Simulation summary

Within derived from a Pourbaix diagram (r2SCAN, with tabulated energies of ions and oxides), GaCo₄Fe₃ (space group No. 123) is found to have a highest energy above the Pourbaix hull per Co atom at pH 14 for potentials from −0.2 to 0.2 V of 1.001 eV.
AlCo₃Fe₂ (space group No. 65) was studied in derived from a Pourbaix diagram (r2SCAN, with tabulated energies of ions and oxides), where its highest energy above the Pourbaix hull per Co atom at pH 14 for potentials from −0.2 to 0.2 V equals 1.973 eV.